First-principles data

When BiRuO₃ (space group R3c) (-1.2% uniaxial strain along [0001]) is calculated with DFT-PBEsol, the volume is 11.7 Å³/atom.
We ran SevenNet-l3i5 (machine-learned potential) on half-Heusler MnPdSb and found that its volume is 20.3 Å³/atom. Measurements on it find a volume of 20.16 Å³/atom (diffraction).
We ran PET-MAD-S 1.6 (machine-learned potential) on SrPb (space group Cmcm) and found that its volume is 36.8 Å³/atom. When it is measured, the volume is 35.66 Å³/atom (diffraction).
We ran DFT-PBE on Be2AlN2Cl (space group P-6m2) and found that its volume is 9.6 Å³/atom.